First-principles data

Crystal & Space group & Case & Functional & Remark & Result & measured \\
\hline
LaScB2S6 & #148 & - & PBEsol & - & cell volume per atom 21.4 Å³/atom & - \\
Fe7Co & #10 & -3% [010] uniaxial strain & PBEsol & - & density of states N(E) averaged over approximately EF ± 0.2 eV 0.902 states/eV per atom; spin polarisation near the Fermi level 22.72 %; maximum spin magnetic moment on a single atom 2.352 Bohr magnetons; uniaxial normal stress (compression negative) -7.520 GPa & - \\
TiN & P63/mmc & - & AM05 & - & density of states N(E) averaged over approximately EF ± 0.2 eV 0.551 states/eV per atom & - \\
chalcopyrite MgSiP2 & #122 & - & SevenNet-l3i5 (machine-learned potential) & - & cell volume per atom 21.2 Å³/atom & volume = 20.65 Å³/atom (diffraction) \\
otavite (CdCO3) & - & -0.75% (10-10) biaxial strain & PBEsol & doubtful & hole eff. mass (directional harmonic avg.) 1.657 mₑ & - \\
TiZrO4 & R-3m & at 5 GPa & r2SCAN & doubtful & average electron effective mass 2.04 mₑ & - \\
CdI2 & - & 2D sheet & PBEsol & - & ionization potential 6.29 eV & - \\
BiGa2AlP4 & #6 & - & LDA & doubtful: it includes the strain energy of another functional's geometry & ΔHf -0.15 eV per atom & - \\